First-principles data

Within r2SCAN, CuAgPdS₄ in Imma, #74 is found to have a volume of 18.7 Å³/atom.
Within r2SCAN+D3(BJ), Fe₈S₄TeSe₃ in I4mm, #107 (+2.4% uniaxial deformation along [100]) is found to have a volume of 17.5 Å³/atom.
Within HISS, Ir₄Zr₄Si₃Ge in Pm, #6 (-4.5% uniaxial deformation along [100]) is found to have a volume of 15.6 Å³/atom.
Within LDA, NaCl-type scandium bismuthide is found to have a volume of 25.3 Å³/atom.
Nb3Ta2W3 in Immm was studied in SOGGA, where its volume equals 16.7 Å³/atom.
Cu₄EuP₃ in P4/mmm, #123 was studied in LDA+U, where its volume equals 14.3 Å³/atom. In the lab, Cu4EuP3 (P4/mmm) shows a volume of 15.31 Å³/atom (293 K, diffraction).
Within PBEsol, Ta2Co in I4/mcm (-1.6% uniaxial strain along [001]) is found to have a volume of 14.9 Å³/atom. Experiment gives unstrained Ta2Co (I4/mcm) a volume of 15.49 Å³/atom (diffraction).
AlScBa₃O₆ in Cmmm, #65 was studied in HSE06, where its volume equals 15.6 Å³/atom.
Within rev-vdW-DF2, Sn₄HfSe₁₀ in P3̄m1, #164 (biaxial ε∥ = -1%, (0001) plane) is found to have a volume of 25.8 Å³/atom.
Zn₇S₅Se₂ in R3̄m, #166 (4 GPa) was studied in PBEsol, where its volume equals 15.9 Å³/atom.
RbCl₂ in I4/mmm, #139 (biaxial ε∥ = +1.5%, (110) plane) was studied in HISS, where its volume equals 39.8 Å³/atom.
TlAu₆La₂ in P3̄m1, #164 was studied in PBEsol, where its volume equals 22.2 Å³/atom.
rock-salt tin(II) sulfide (3 GPa) was studied in LDA, where its volume equals 22.0 Å³/atom. In the lab, SnS (Fm-3m) at ambient pressure shows a volume of 24.39 Å³/atom (diffraction).
V₃C₂ in Cmcm, #63 was studied in PBEsol, where its volume equals 9.5 Å³/atom.
CaSr₃S₄ in P4/mmm, #123 was studied in PET-OMat-S+D3(BJ) (machine-learned potential), where its volume equals 25.8 Å³/atom.
Within r2SCAN+rVV10, MoGe₃S₄Se₄ in P3m1, #156 is found to have a volume of 20.9 Å³/atom.